With HSE06+D3(BJ), we obtain for monoclinic C5H2BrI2N (P21/c) a volume of 18.0 Å³/atom. Measurements on it find a volume of 18.93 Å³/atom (299 K, diffraction).

With PBEsol, we obtain for La2OsRhSi4 (Amm2) (-2% uniaxial strain along [100]) a volume of 18.5 Å³/atom.

Calculations on Ti2Cl3Br3 (Amm2) (+1.5% biaxial strain in the (010) plane) with r2SCAN+D3(BJ) yield a volume of 26.5 Å³/atom.

Calculations on orthorhombic Pd4FeV (Cmmm) with PBEsol (remark: doubtful) yield a volume of 13.8 Å³/atom.

With PBEsol, we obtain for tetragonal Al4CuIr3 (I4/mmm) (ordered I4/mmm structure with 42% unlike-atom pairs) a volume of 13.3 Å³/atom.

Calculations on triclinic C8H6O4 (P-1) with r2SCAN+D3(BJ) yield a volume of 9.2 Å³/atom. Experiment gives C8H6O4 (P-1) a volume of 9.85 Å³/atom (298 K, diffraction).

With PBEsol, we obtain for orthorhombic ZnNa2Br4 (Cmmm) a volume of 27.8 Å³/atom. In the lab, ZnNa2Br4 (Pnma) shows a volume of 29.81 Å³/atom (diffraction).

Calculations on monoclinic Co2Na2O3F2 (C2) with PBE+U yield a volume of 14.8 Å³/atom.

With MACE-MPA-0 (machine-learned potential), we obtain for monoclinic RuBa3O6 (C2/m) a volume of 17.4 Å³/atom.

With PBEsol, we obtain for trigonal Mn2Hg2SeTe3 (P3m1) a volume of 31.1 Å³/atom.

With PBEsol, we obtain for Lu2NBi (P4/nmm) a volume of 21.2 Å³/atom.

Calculations on Sn2Cr3S8 (C2/m) with MACE-MPA-0 (machine-learned potential) yield a volume of 21.0 Å³/atom.

With PET-OMAD-S+D3(BJ) (machine-learned potential), we obtain for Zn4P6N12S (I-43m) a volume of 11.7 Å³/atom.

With BEEF-vdW, we obtain for tetragonal Pd4TiGe3 (I4/mmm) a volume of 16.1 Å³/atom.

With PBEsol, we obtain for tetragonal VCa2O4 (I4/mmm) a volume of 11.7 Å³/atom.

With PBEsol, we obtain for tetragonal NiCo2Mn (I-4m2) a volume of 10.3 Å³/atom.

With r2SCAN-L, we obtain for Ag (Im-3m) (at 10 GPa) a volume of 16.3 Å³/atom. Experiment gives Ag (Fm-3m) at ambient pressure a volume of 17.06 Å³/atom (diffraction).

Calculations on B4BiAsSb2 (Amm2) (+0.8% biaxial strain in the (001) plane) with HSE06 yield a volume of 17.5 Å³/atom.

With rev-vdW-DF2, we obtain for rhombohedral AlSCl (R3m) a volume of 23.1 Å³/atom.

With PBEsol, we obtain for Nb11Mo (Cmmm) a volume of 17.3 Å³/atom.

Calculations on Cu3AsS4 (I-42m) (at 4.5 GPa) with r2SCAN yield a volume of 17.2 Å³/atom. Experimentally, Cu3AsS4 (Pmn21) at ambient pressure has a volume of 18.37 Å³/atom (diffraction).

Calculations on monoclinic Cu2PtPdO4 (P2/m) (-2% [001] uniaxial strain) with r2SCAN yield a volume of 11.1 Å³/atom.

Calculations on tetragonal AuKH3 (I4/mmm) with PBEsol yield a volume of 13.4 Å³/atom.

Calculations on orthorhombic TaZrHf2O8 (Pmm2) with PBEsol yield a volume of 20.2 Å³/atom.

Calculations on orthorhombic Ti4Zr2NbTaAs4 (Amm2) with MACE-MPA-0 (machine-learned potential) yield a volume of 16.7 Å³/atom.

Calculations on SrFeAlSe4 (P4/nbm) with PBEsol yield a volume of 25.6 Å³/atom.

With r2SCAN, we obtain for ScTaCoSi2 (C2/m) (+1% biaxial strain in the (010) plane) a volume of 14.9 Å³/atom.

With PBEsol, we obtain for tetragonal Ga2Ni3IrMn2 (P-4m2) (remark: doubtful: it relaxed to a cell whose proportions differ from the given one's by over 8%) a volume of 12.3 Å³/atom.

With PBEsol, we obtain for tetragonal SnGa3Co4 (P4/mmm) a volume of 12.3 Å³/atom.

With PET-OMAD-S (machine-learned potential), we obtain for TlPbI2Br (Pmmm) (at 0.5 GPa) a volume of 39.3 Å³/atom.

With rev-vdW-DF2, we obtain for trigonal MnN2Se2 (P-3m1) (biaxial ε∥ = +3%, (0001) plane) a volume of 21.5 Å³/atom.

With PBEsol, we obtain for monoclinic Ca4Mg2As2BiSb (Cm) (-0.5% [001] uniaxial strain) a volume of 27.5 Å³/atom.